1. NiMn2Se4 (space group Fd-3m, cubic), under uniaxial strain of +1.5% in the [001] direction: DFT (LDA) (remark: doubtful) magnetic moment 0.82 μB per atom
2. CdSnSe2Te (space group R3m, rhombohedral), keeping the PbSnSe2Te lattice: DFT (LDA) calculated band gap 0.00 eV
3. B19 WIr: DFT-PBEsol density of states within about 0.2 eV of the Fermi level 0.603 states/eV per atom, Drude plasma energy (mean over directions) 6.681 eV, resistivity times mean free path, ρλ (mean over directions) 7.333 10⁻¹⁶ Ω m²
4. MoAl12 (space group Im-3, cubic): DFT-PBEsol density 3.257 g/cm³, mean distance to the nearest neighbour 2.713 Å, lattice constant a 7.536 Å, mean distance from the Mo site to its 12 nearest neighbours 2.713 Å; vs experiment: density 3.28 g/cm³ (pycnometric), a = 7.575 Å (body-centred cubic)
5. CoPtNi2 (space group R-3m, rhombohedral): DFT-PBEsol lattice constant a 2.591 Å, lattice constant c 24.54 Å, density 12.97 g/cm³, mean distance to the nearest neighbour 2.468 Å
6. SnSi2C3 (space group P3m1, trigonal): HSE06@PBE calculated band gap 1.27 eV
7. ScSnSbTe4, sheet: DFT-PBEsol (remark: doubtful) ionization energy 4.38 eV
8. CoAg (space group P-6m2, hexagonal), under uniaxial strain of -1% in the [11-20] direction: DFT-PBE mean transverse strain 0.321 %
9. Ga2Al4PAs5 (space group P3m1, trigonal): PBEsol+D3(BJ) calculated band gap 1.13 eV
10. MnCoAl12 (space group Amm2, orthorhombic): DFT-PBE volume 15.2 Å³ per atom
11. antifluorite Na2Se (space group Fm-3m, cubic), under uniaxial strain of +1% in the [001] direction: MS2 calculated smallest direct gap 2.642 eV
12. Ca2Pb (space group Fm-3m, cubic): DFT-HSE06 calculated smallest direct gap 1.171 eV; vs experiment: Ca2Pb (Pnma): band gap 0.45 eV (approximate)
13. GeY2S4 (space group I-4m2, tetragonal): PET-OMat-S (machine-learned potential) lowest optical phonon at the zone centre (negative if imaginary) -117.3 cm⁻¹
14. Re2O4Cl5 (space group P1, triclinic), ε_biax = +1.5% in the (001) plane: r2SCAN+rVV10 lattice constant a 5.614 Å, lattice constant b 6.017 Å, lattice constant c 7.670 Å, density 4.270 g/cm³, mean distance to the nearest neighbour 1.960 Å, shortest distance from Cl to its first shell of neighbours 2.196 Å; vs experiment: Re2O4Cl5 (P1): a = 5.78, b = 6.02 Å (crystal structure determination, on the paper's own axes)
15. LaLuAl2O6 (space group R32): DFT-PBE electron effective mass 1.81 electron masses
16. V3S4Se2 (space group P-3m1), +0.5% uniaxial strain along [11-20]: PBE+D3(BJ) (remark: doubtful) magnetic moment 0.15 μB per atom
17. SiO2 (space group P6_222, hexagonal), uniaxial strain ∥ [0001]: +1%, transverse dimensions constant: DFT-r2SCAN energy relative to the unstrained cell 0.693 meV/atom, uniaxial stress, positive in tension 2.086 GPa
18. alpha-quartz GeO2, +3% equibiaxial strain in (0001), other strain components zero: revPBE (remark: doubtful) hole mass (harmonic mean over directions) 3.763 m_e
19. BaK3 (space group Fm-3m, cubic): PW91 density of states within about 0.2 eV of the Fermi level 1.203 states/eV per atom
20. Ta3WS8 (space group Imm2, orthorhombic): DFT (LDA) (remark: doubtful: it includes the strain energy of another functional's geometry) formation energy -1.23 eV per atom
21. Ti3Ag (space group Pm-3n, cubic): PET-OMat-S (machine-learned potential) volume 17.0 Å³ per atom; vs experiment: Ti3Ag (P4/mmm): volume 17.31 Å³/atom (diffraction)
22. α-MgCl2, ε_biax = +1% in the (0001) plane: PBE+D3(BJ) strain normal to the (0001) plane -0.636 %
23. Cs4K2Mn2O5 (space group C2/m): PBE+U calculated gap between filled and empty bands at the mesh's k-points, which can be wider than the band gap (0 if under 0.1 eV) 0.91 eV
24. In3GaN4 (space group P-43m): DFT-PBE volume 14.9 Å³ per atom
25. TiO2 (space group P3_221, trigonal): PBE+U (remark: without LO-TO splitting) highest zone-center phonon 939 cm⁻¹; vs experiment: TiO2 (rutile, P42/mnm): highest zone-centre phonon 826 cm⁻¹ (single crystal, B2g mode)
26. Bi3AlO6 (space group R3, rhombohedral): mBJ calculated smallest direct gap 3.404 eV
27. Zr2Ta3N5 (space group R-3m, rhombohedral), P = 20 GPa: r2SCAN+SOC density of states within about 0.2 eV of the Fermi level 0.356 states/eV per atom
28. InGa5P6 (space group Cm, monoclinic), ε_biax = -1.5% in the (001) plane: PET-OMat-S+D3(BJ) (machine-learned potential) volume 20.7 Å³ per atom
29. EuRhPdAl9 (space group P-6m2, hexagonal): DFT-PBEsol density of states within about 0.4 eV of the Fermi level 0.514 states/eV per atom, spin polarisation near the Fermi level 44.55 %, largest spin moment on one atom 6.615 μB
30. ScInN2 (space group Cmmm, orthorhombic): PET-OMat-S (machine-learned potential) volume 12.3 Å³ per atom
31. In2NiAg2Cu7 (space group Pmm2, orthorhombic): DFT (LDA) density 9.967 g/cm³, mean distance to the nearest neighbour 2.570 Å, lattice constant a 3.684 Å, lattice constant b 3.828 Å, lattice constant c 11.21 Å, mean distance from the In site to its 12 nearest neighbours 2.669 Å
32. TlAlPAs (space group Pmn2_1, orthorhombic): PET-OMat-S (machine-learned potential) formation energy -0.16 eV per atom